With r²SCAN's harmonic phonons, we obtain for Na2LiPO4 in Pc a zero-point shift of the gap at a fixed lattice, with r2SCAN's phonons of -773 meV and a shift of the gap at 300 K at a fixed lattice, with r2SCAN's phonons of -995 meV. With r2SCAN, we obtain for Y3Pt4Si4 in P-4m2 a volume of 18.7 Å³ per atom. Calculations on Pr2Cr2Si4C in Cmmm with PBE yield a density of 5.72 g/cm³, an energy above competing phases of 18 meV/atom and a states at Fermi level of 0.47 per eV per atom. With HSE06, we obtain for KCrN2H2 in R-3m a calculated least direct gap of 2.15 eV. Calculations on LuRhSe3 in Pnma with r2SCAN yield a net moment of 0.00 μB per atom. With PBE, we obtain for Os2ZrSi in Fm-3m a density of 13.57 g/cm³ and a cohesive energy of 7.27 eV/atom. With r²SCAN+U, we obtain for Cu2NiF6 in P2_1/c a density of 4.91 g/cm³ and an energy above competing phases of 21 meV/atom. With r2SCAN, we obtain for CuFeS2 in Pna2_1 a calculated band gap of 0.46 eV. Measurements on CuFeS2 (I-42d) find a band gap of 0.53 eV. Calculations on MnC6I2 in P-3m1 with r²SCAN+rVV10 yield a density of 3.90 g/cm³, an energy above competing phases of 15 meV/atom, a cohesive energy of 6.10 eV/atom and a states at Fermi level of 0.00 per eV per atom. Calculations on Ca2TiTcO6 in P21/c with HSE06 yield a net moment of 0.00 μB per atom. With PBEsol+DMFT at 600 K with a fixed double counting, paramagnetic, we obtain for YTi3Fe6Co2 in P3m1 (double counting: fixed, kelvin: 600) a paramagnet's gap by DMFT of 0.0 eV, a mass enhancement by DMFT of 2.2, an electronic heat capacity coefficient γ by DMFT, per formula unit of 124.5 mJ/(mol K²), a paramagnet's largest lasting local moment along one axis by DMFT of 1.1 μB and a largest instantaneous local moment along one axis by DMFT of 2.08 μB. With diffusion Monte Carlo on cohesion (with LDA's fixed nodes), we obtain for BeB7 in C2/m a cohesive energy by diffusion Monte Carlo of 5.74 eV per atom. With PBEsol, we obtain for CoTi4Te4 in I4/m a volume of 20.2 Å³ per atom. Calculations on Th7Fe3 in P6_3mc with r2SCAN yield an energy of formation of 0.07 eV per atom. Calculations on PbB2O3F2 in P6_3cm with r²SCAN+rVV10 yield a net moment of 0.00 μB per atom. With r²SCAN+U, we obtain for LiCrO3 in Pnma a largest atomic moment of 1.29 μB, a magnetisation of 0.27 T, a size of the spin polarisation at Fermi level of 100 % and a lead of parallel spins over the best other order of 24 meV per magnetic atom. With r²SCAN+U, we obtain for Ni2(AsO4)F in I4_1/amd a net moment of 0.00 μB per atom. Calculations on NaLu5C2O4 in C2/m with r2SCAN yield a calculated least direct gap of 0.27 eV. With r2SCAN, we obtain for KPtTaTe3 in C2/m (non-spin-polarized) a density of 7.53 g/cm³ and a cohesive energy of 4.19 eV/atom. Calculations on LuHfTaO6 in C2/c with PBE yield a net moment of 0.00 μB per atom. With HSE06, we obtain for Ga2SnTeSe2 in P3m1 a calculated least direct gap of 0.87 eV. Calculations on LiSr3SbO6 in R-3c with r2SCAN yield a net moment of 0.00 μB per atom. Calculations on Lu2CuRuO6 in P2_1/c with HSE06 yield a largest atomic moment of 1.12 μB, a magnetisation of 0.00 T and a lead of parallel spins over the best other order of -38 meV per magnetic atom. Calculations on Tl2PtS2 in Pbam with r²SCAN+rVV10 yield a net moment of 0.00 μB per atom.